Compound, Space group, Case, measured, Method, Remark, Result
HfTaSi, -, "(001) film, around 7 Å in thickness, indices relative to the ordered structure's axes, outermost Hf exchanged for Nb", -, TM, -, WF 3.80 eV
Ti4W(0 0 1) surface, P2_1/m, d_slab = 6.9 Å, -, DFT (r2SCAN), -, surface energy 2.04 J m⁻²
Sr3Sn2O7, Cmcm, -, "a = 20.688, b = 5.736, c = 5.71 Å (diffraction, on the paper's own axes)", DFT (r2SCAN), -, cell parameter a 20.54 angstrom; lattice constant b 5.798 angstrom; lattice parameter c 5.722 angstrom
EuCdSn, P63mc, -, -, BEEF-vdW, -, spin polarisation in the vicinity of the Fermi level 94.14 %; maximum atom-resolved spin moment 6.641 Bohr magnetons
TiSTe, R-3m, "sheet, 2-layer", -, rVV10, doubtful, WF 5.15 eV
RaI4, P-1, "iodine-site bromine (BrI) (site 2 of 4), sublattice concentration 1/24", -, PET-MAD-S 1.6+D3(BJ) (machine-learned potential), -, substitution energy E_sub -0.54 eV
Fe2PdNi, I4/mmm, -, -, DFT-PBEsol, -, average volume per atom 12.0 Å^3/atom
Ta4SnC2As, P-6m2, -, -, PET-MAD-S 1.6 (machine-learned potential), -, bulk modulus 169 GPa
ZrSi3S8, P-3m1, -, -, DFT (LDA), doubtful: it includes the strain energy of another functional's geometry, formation energy per atom -0.86 eV/atom
Fe7Al4Ge6, Im-3m, "iron-site copper (CuFe) (6-fold site), sublattice concentration 1/14", -, DFT (r2SCAN), doubtful, density of states within about 0.4 eV of the Fermi energy 0.439 states/eV per atom; spin polarisation in the vicinity of the Fermi level -28.17 %; total magnetization of the cell 18.77 Bohr magnetons; maximum atom-resolved spin moment 1.952 Bohr magnetons
Ca2Au3InGa4, P-4m2, -, -, hybrid DFT (HSE06), doubtful: it includes the strain energy of another functional's geometry, formation energy per atom -0.52 eV/atom
ordered In3Se3.5S0.5, R3m, large pair separation, -, BEEF-vdW, -, density of states within about 0.4 eV of the Fermi energy 0.183 states/eV per atom
Zr3Ga5, Cmcm, "zirconium-site titanium (TiZr) (9-fold site), sublattice concentration 1/12", -, r²SCAN+SOC, -, density of states within about 0.4 eV of the Fermi energy 0.360 states/eV per atom
WC-type NbN, P-6m2, "niobium-site palladium (PdNb), sublattice concentration 1/18", -, optB88-vdW, -, density of states within about 0.4 eV of the Fermi energy 0.200 states/eV per atom
NaAlH4(1 0 1) surface, I4_1/a, d_slab = 9.0 Å, -, hybrid DFT (HSE06), -, conduction band minimum below the vacuum level 0.93 eV
CrAg3S4, I-42m, "neutral sulfur monovacancy (VS), cell size N_atoms = 32", -, DFT (r2SCAN), "doubtful: the run may have ended in a false, metastable or unconverged electronic or spin state", total magnetization of the cell 4.002 Bohr magnetons; maximum atom-resolved spin moment 1.723 Bohr magnetons